First-principles data

compound  space group  case  measured  method  remark  result
HgZn2S3  R3m  (11-20) surface, 3.9 Å film  -  hybrid DFT (HSE06)  -  VBM depth below vacuum 6.64 eV
Au4In2SnSb  I4/mmm  (100) surface, 14.0 Å film  -  DFT (r2SCAN)  doubtful  electronic density of states near the Fermi level (within about 0.2 eV) 0.465 states/eV per atom
TiW4  I4/m  (100) surface, 10.6 Å film  -  DFT (PBEsol)  -  vacuum work function 4.47 eV
ZrNbN2  P63mc  neutral Zr-on-Nb antisite, 32-atom cell, from the pure elements  -  hybrid DFT (HSE06)  doubtful: it includes the strain energy of another functional's geometry  defect formation energy -1.56 eV
V2Al3  C2/m  -  -  mBEEF  -  electronic density of states near the Fermi level (within about 0.4 eV) 0.424 states/eV per atom
Gd2S3-type scandium(III) oxide  -  (100) face, 11.2 Å thin film  -  DFT (r2SCAN)  -  VBM depth below vacuum 6.91 eV
YAgS2  P3m1  (11-20) surface, 8.0 Å film  -  vdW-DF3-opt1  -  VBM depth below vacuum 5.43 eV
Ba4Rh2AuZn  P-6m2  (11-20) surface, 11.3 Å film  -  hybrid DFT (HSE06)  -  vacuum work function 2.52 eV
CdZn3S3Te  R3m  neutral Zn interstitial, 32-atom cell, from the pure elements  -  DFT (LDA)  doubtful: it includes the strain energy of another functional's geometry  defect formation energy 1.46 eV
LiO  C2/m  -  LiO (P63/mmc): optical gap 3.0 eV (powder, 295 K, UV/Vis diffuse reflectance)  hybrid DFT (HSE06)  -  theoretical widest DOS gap near the Fermi level EF 5.077 eV; theoretical E_LUMO − E_HOMO 5.077 eV
Rh₅Ti₂Si  Pbam  neutral antisite silicon on the rhodium sublattice (next to 6 Rh, 2 Si and 4 Ti), supercell size: 32 atoms  -  DFT (LDA)  -  electronic density of states near the Fermi level (within about 0.4 eV) 0.411 states/eV per atom
Ti4Mo  I4/m  (110) surface, 10.1 Å film  -  r²SCAN+D3(BJ)-ATM  -  specific surface energy 2.03 J/m²